Within r²SCAN, pyrochlore Gd2Ti2O7 is found to have an atomic volume of 12 A^3/atom.
Within r²SCAN, UPt6Cu (P4/mmm) is found to have an atomic volume of 16 A^3/atom.
Within r²SCAN, calcium zirconium oxide (Ca3Zr2O7) (I4/mmm) is found to have an atomic volume of 14 A^3/atom.
Within HSE, copper tantalum oxide (Cu2Ta4O11) (C2/c) is found to have an atomic volume of 12 A^3/atom.
Mn3Cu13 intermetallic (Im-3m) was studied in r²SCAN, where its atomic volume equals 12 A^3/atom.
calcium aluminum antimonide (Ca5Al2Sb6) (Pbam) was studied in r²SCAN+rVV10, where its atomic volume equals 29 A^3/atom.
Within r²SCAN, yttrium titanium oxide (Y2TiO5) (Cmc21) is found to have an atomic volume of 15 A^3/atom.
magnesium gallium fluoride (MgGaF5) (P-1) was studied in r²SCAN0, where its atomic volume equals 12 A^3/atom.
Within r²SCAN, TaMnPd6 intermetallic (P4/mmm) is found to have an atomic volume of 15 A^3/atom.
Within GGA-PBEsol, magnesium chromium boride (MgCrB4) (Pbam) is found to have an atomic volume of 9 A^3/atom.
cadmium manganese aluminum selenide (CdMnAl4Se8) (P-4) was studied in r²SCAN+rVV10, where its atomic volume equals 25 A^3/atom.
Ta3W intermetallic (Immm) was studied in r²SCAN, where its atomic volume equals 17 A^3/atom.
Ba3Pd6Pb5 intermetallic (Immm) was studied in r²SCAN, where its atomic volume equals 25 A^3/atom.
Within r²SCAN, Ga2GeS (I-42d) is found to have an atomic volume of 22 A^3/atom.
calcium nickel palladium oxide (CaNiPd3O8) (R-3m) was studied in r²SCAN, where its atomic volume equals 13 A^3/atom.
RhZn6 intermetallic (C2/c) was studied in vdW-DF-cx, where its atomic volume equals 14 A^3/atom.
rhombohedral BiAlO3 (R3c) was studied in r²SCAN+rVV10, where its atomic volume equals 11 A^3/atom.
Within r²SCAN, Cu3Se2S (Cmcm) is found to have an atomic volume of 18 A^3/atom.
magnesium aluminum selenide (MgAl2Se4) (R-3m) was studied in r²SCAN+rVV10, where its atomic volume equals 24 A^3/atom.
Within r²SCAN, Cu3TaTe4 (P-43m) is found to have an atomic volume of 26 A^3/atom.
Measurements on AuSb2 (Pa-3) find a volume of 24.60 Å³/atom (diffraction). pyrite-type AuSb2 was studied in r²SCAN, where its atomic volume equals 26 A^3/atom.
Within r²SCAN, terbium nickel silicide (Tb3Ni4Si4) (Immm) is found to have an atomic volume of 17 A^3/atom.
La4P3Se (Cmmm) was studied in r²SCAN+rVV10, where its atomic volume equals 28 A^3/atom.
Within HSEsol, Li2Tl2GeTe4 (Ibam) is found to have an atomic volume of 30 A^3/atom.